DFT results

GeSe [P3m1] / rev-vdW-DF2 / mean atomic volume: 26 A^3/atom; vs experiment: GeSe (Pnma): volume = 22.57 Å³/atom (diffraction)
BN [P$\bar{6}$m2], Au$_{\mathrm{B}}$ (site 1 of 2), 12.5% Au substitution / LDA / theoretical largest energy gap near the Fermi level: 1.518 eV / theoretical HOMO-LUMO gap: 0.000 eV; vs experiment: undoped BN (P-6m2): optical gap = 6.04 eV (deep-UV cryogenic micro-photoluminescence of the exciton)